## B2 CoAl
WC results
density of states within about 0.2 eV of the Fermi level: 0.403 states/eV per atom

## Ag2Ta4O11 (R-3c, #167), constrained to the Na2Ta4O11 lattice
r2SCAN results
mean distance to the nearest neighbour: 2.046 Å
mean distance from the Ag site to its 7 nearest neighbours: 2.640 Å

## CdNi2O4 (I4_1/a, #88)
PET-OMat-S (machine-learned potential) results
shear modulus (Hill average): 38.78 GPa
Young's modulus (Hill average): 105.7 GPa
energy relative to the Fd-3m structure: -5.86 meV/atom

## HfTi3V2N6 (Pmm2, #25)
MACE-MPA-0 (machine-learned potential) results
lowest optical phonon at the zone centre (negative if imaginary): -39.98 cm⁻¹

## W2MoSi6 (C222, #21), under biaxial strain of +0.5% in the (001) plane
PBE results
energy relative to the unstrained cell: 0.901 meV/atom
mean in-plane stress, positive in tension: 2.020 GPa

## WMoS4 (P-6m2, #187)
r2SCAN+D3(BJ)-ATM results
static dielectric constant: 11.2

## Sn5Se2Te3 (R-3m, #166), uniaxial [0001] strain of +1.2%
PBEsol results
energy relative to the unstrained cell: 0.526 meV/atom
uniaxial stress, positive in tension: 0.453 GPa

## PdSi (Pm-3m), at 1.5 GPa
WC results
density of states within about 0.2 eV of the Fermi level: 0.333 states/eV per atom
mean Fermi velocity: 9.415 10⁵ m/s

## Mg2PI (R3m, #160)
PET-OMat-S+D3(BJ) (machine-learned potential) results
elastic constant C44: 4.19 GPa
Poisson's ratio (Hill average): 0.352

## Pd2GeSi (P2_1/m, #11), uniaxial [010] strain of +0.75%
PBE results
lattice constant a: 5.721 Å
lattice constant b: 3.530 Å
lattice constant c: 6.281 Å
density: 8.210 g/cm³
mean distance to the nearest neighbour: 2.477 Å
shortest distance from Pd to its first shell of neighbours: 2.444 Å

## Ge2N2O (Cmc2_1, #36)
PBE+D3(BJ) results
volume: 13.9 Å³/atom
expt.: volume 13.68 Å³/atom (diffraction)

## HfZrVN3 (P3m1, #156)
PBE+D3(BJ) results
remark: doubtful
calculated band gap: 0.00 eV

## NbTaC2 (R-3m, #166)
LAK results
density of states within about 0.2 eV of the Fermi level: 0.321 states/eV per atom
mean Fermi velocity: 7.782 10⁵ m/s

## fcc Cu
AM05 results
elastic constant C44: 94.84 GPa
Poisson's ratio (Hill average): 0.336
longitudinal speed of sound in a polycrystal: 5.104 km/s
transverse speed of sound in a polycrystal: 2.539 km/s
elastic Debye temperature: 377.6 K
expt.: C44 75.5 GPa, Poisson's ratio 0.346, longitudinal speed of sound 4.76 km/s (polycrystal, 295 K), transverse speed of sound 2270 m/s (298 K, rolled), Debye temperature 310 K (fcc, X-ray diffraction)

## In2NP (P-6m2)
rVV10 results
remark: doubtful
density of states within about 0.2 eV of the Fermi level: 0.241 states/eV per atom

## SnPtS4, sheet, +2.4% biaxial strain in its plane
PBEsol results
ionization potential: 6.19 eV

## SnGe2SiO8 (Cmmm, #65)
PBEsol results
lowest optical phonon at the zone centre (negative if imaginary): 147.8 cm⁻¹
mean electronic relative permittivity: 4.242
long-wavelength refractive index (mean over directions): 2.060

## AsSbSeTe2 (Cm, #8)
HSE06@PBE results
remark: doubtful: the gap is so narrow that the bands may be crossed or inverted
calculated smallest direct gap: 0.114 eV

## CdSb (Pbca), +0.75% biaxial strain in the (001) plane
LDA results
lattice constant a: 6.436 Å
lattice constant b: 8.219 Å
lattice constant c: 8.413 Å
density: 6.990 g/cm³
mean distance to the nearest neighbour: 2.781 Å
shortest distance from Cd to its first shell of neighbours: 2.781 Å
expt.: CdSb (Pbca): a = 6.47 Å (300 K, on the paper's own axes); unstrained CdSb (orthorhombic, Pbca): density 6.92 g/cm³

## beta-CuSe, under biaxial strain of +0.8% in the (001) plane
vdW-DF-C09 results
density of states within about 0.4 eV of the Fermi level: 0.411 states/eV per atom
energy relative to the unstrained cell: 1.687 meV/atom
mean in-plane stress, positive in tension: 1.434 GPa

## Mn3Ni3SbP2 (P-6, #174), under biaxial strain of +2.4% in the (0001) plane
MACE-MPA-0 (machine-learned potential) results
energy relative to the unstrained cell: 6.097 meV/atom
mean in-plane stress, positive in tension: 2.928 GPa

## GeSi5N8 (Pm, #6), under biaxial strain of +0.75% in the (001) plane
GFN1-xTB (tight binding) results
hole mass (harmonic mean over directions): 1.839 m_e
energy relative to the unstrained cell: 1.296 meV/atom
mean in-plane stress, positive in tension: 2.374 GPa

## MnCuAg2 (P4/mmm, #123)
PBE results
remark: not the ground state; doubtful
mean Fermi velocity: 6.049 10⁵ m/s

## alpha-Ga2O3 (R-3c)
GFN1-xTB (tight binding) results
remark: without LO-TO splitting
highest zone-center phonon: 537 cm-1
expt.: Ga2O3 (corundum, R-3c): highest zone-centre phonon 686.7 cm⁻¹ (film, Raman scattering)